DFT results

| Crystal | Space group | System | observed | Functional | Remark | Result |
|---|---|---|---|---|---|---|
| InO<sub>3</sub>Sc | P6<sub>3</sub>/mmc, no. 194 | under biaxial strain of +3% in the (10-10) plane, other dimensions fixed | - | CHGNet 0.3.0 (machine-learned potential) | - | strain energy per atom 22.41 meV/atom; direction-averaged in-plane stress σ<sub>ip</sub> (positive for tension) 8.207 GPa |
| MgF2 | P42/mnm | on the lattice of MnF2 | - | DFT-PBEsol | - | avg. NN distance r<sub>NN</sub> 2.114 Å; ⟨d<sub>NN</sub>⟩ (Mg site, 6-fold coordination) 2.117 Å |
| ordered Mg<sub>0.5</sub>Zn<sub>0.5</sub>O | Pmma, no. 51 | (100)-plane biaxial strain: -1% | - | PBE+D3(BJ) | - | a-axis lattice constant 4.357 Å; lattice parameter b 3.455 Å; lattice parameter c 5.946 Å; ρ<sub>calc</sub> 4.515 g/cm^3; avg. NN distance r<sub>NN</sub> 1.980 Å; minimum distance from O to its nearest neighbors 1.972 Å |
| Ge<sub>3</sub>N<sub>8</sub>Si<sub>2</sub>Sn | Imm2, no. 44 | (001)-plane biaxial strain: -1% | - | PET-OMat-S (machine-learned potential) | - | strain energy per atom 2.296 meV/atom; direction-averaged in-plane stress σ<sub>ip</sub> (positive for tension) -3.689 GPa |
| cadmium(II) iodide | - | 2D sheet, biaxial strain ε<sub>∥</sub> = +2.25% | - | DFT-HSE06 | - | calculated VBM–CBM gap 3.60 eV |
| GeS<sub>4</sub>Sb<sub>2</sub> | R3m, no. 160 | - | - | r2SCAN+rVV10 | without LO-TO splitting | highest optical phonon frequency at Γ 296 cm^-1 |
| indium(III) antimonide-I | - | - | volume 34.12 Å³/atom (diffraction) | DFT-r2SCAN | - | atomic volume 35.2 Å³/atom |
| RuCuAl2 | P4/mmm | - | - | DFT (LDA) | - | density of states N(E) averaged over approximately E<sub>F</sub> ± 0.2 eV 0.299 states/eV per atom; avg. Fermi velocity v<sub>F</sub> 6.678 10⁵ m/s |